anti-bixbyite Mg₃N₂
functional: G0W0@r2SCAN
calculated G₀W₀ quasiparticle gap to which the spectrum is aligned: 3.32 eV
calculated Eg (G0W0): 3.32 eV
measured: band gap = 2.8 eV

LiGaSb4 (F222)
functional: G0W0@r2SCAN
calculated G₀W₀ quasiparticle gap to which the spectrum is aligned: 0.85 eV
calculated Eg (G0W0): 0.85 eV

InLiTe₂ (Pmc2₁, #26), gap: G0W0, wavelength: 589, thickness: 500
functional: G0W0@r2SCAN
calculated G₀W₀ quasiparticle gap to which the spectrum is aligned: 2.24 eV
measured: InLiTe2 (chalcopyrite, I-42d): band gap = 1.46 eV

WVLiS₄ (Pmma, #51), gap: G0W0, wavelength: 589, thickness: 30
functional: G0W0@r2SCAN
calculated G₀W₀ quasiparticle gap to which the spectrum is aligned: 1.13 eV

Dy₂S₃ (R3̄c, #167)
functional: G0W0@r2SCAN
remark: 4f levels left out
calculated G₀W₀ quasiparticle gap to which the spectrum is aligned: 4.08 eV
calculated Eg (G0W0): 4.08 eV
measured: Dy2S3 (phase not stated): band gap = 2.85 eV

GaNaSb₄ (F222, #22)
functional: G0W0@r2SCAN
calculated G₀W₀ quasiparticle gap to which the spectrum is aligned: 1.03 eV
calculated Eg (G0W0): 1.03 eV

NbLiO₂ (P6₃/mmc, #194), gap: G0W0, wavelength: 1550, thickness: 500
functional: G0W0@r2SCAN
calculated G₀W₀ quasiparticle gap to which the spectrum is aligned: 2.44 eV

Mg₁₈LuLiSe₁₆S₄ (P3m1, #156), gap: G0W0, wavelength: 589, thickness: 500
functional: G0W0@r2SCAN
calculated G₀W₀ quasiparticle gap to which the spectrum is aligned: 1.60 eV
calculated Eg (G0W0): 1.60 eV